## tetragonal Li2CaSnS4 (I-42m, no. 121)
HSE06 results
smallest HSE06 direct gap between the first and second conduction bands near the band edge (up to 5 eV): 1.31 eV
limited density-of-states mass md for electrons with the HSE06 hybrid functional: 0.50 m₀

## tetragonal PaTa2B3O12 (I41/amd, no. 141), (114) surface
r2SCAN results
surface formation energy: 0.80 J m-2

## BaAgTiTaO6 (F-43m)
HSE06 results
ΔEf: -2.64 eV/atom

## CuGaSb2 (Pca21)
HSE06 results
calculated energy gap: 0.00 eV

## cubic MgSn3 (Pm-3m, no. 221)
r2SCAN results
magnetization M: 0.00 Bohr magnetons per atom

## Cs2CuVTe3S (Pca21)
r2SCAN results
average volume per atom: 38.2 Å^3/atom

## tetragonal La2Ti2O5S2 (I4/mmm, no. 139), gap: HSE06, wavelength: 589, thickness: 500
r²SCAN with independent particles and HSE06's gap, at long wavelengths results
n(0) (IPA): 2.39
long-wavelength birefringence in the independent-particle approximation: 0.003

## MgSb2I2 (P-3m1), temperature: 600, bands: hse06, carriers: holes, doping: 19
perturbation theory (r²SCAN) results
AMSET input high-frequency relative permittivity: 6.8

## tetragonal Tl2PtSiS4 (I4/mcm, no. 140)
r²SCAN+rVV10 results
G-modulus: 16 GPa
Young modulus: 43 GPa

## monoclinic CaO2 (C2/c, no. 15)
HSE06, on the structure from r²SCAN, of the electrons alone, at long wavelengths results
birefringence at the HSE06 level: 0.170
index of refraction calculated with HSE06: 1.741
measured: CaO2 (tetragonal, I4/mmm): refractive index 1.895 (at 589 nm)

## tetragonal Mn4SbTe4 (I-4, no. 82), wavelength: 633, thickness: 10
r2SCAN results
lowest plasma energy ħω_p over all polarisations: 1.56 eV
plasma frequency anisotropy ωp,mid/ωp,max along the principal axes: 1
reflectance at 633 nm: 14 %
localized surface plasmon resonance quality factor −ε1/ε2 at 633 nm: 0.00
perceptual lightness L*: 42
a*: 6

## monoclinic La2(SeO3)3 (Cc, no. 9)
r2SCAN results
average volume per atom: 15.4 Å^3/atom
measured: La2(SeO3)3 (Pnma): volume 15.13 Å³/atom (300 K, diffraction)